Crystal, Symmetry, System, Theory, Calculated least direct gap [eV], measured
Cs2NaCoF6, Fm-3m, no spin, r²SCAN+rVV10, 2.47, -
tetragonal LiZnAs, P4/nmm, -, hybrid DFT (HSE06), 1.70, "LiZnAs (F-43m): band gap = 1.51 eV (300 K, optical absorption edge)"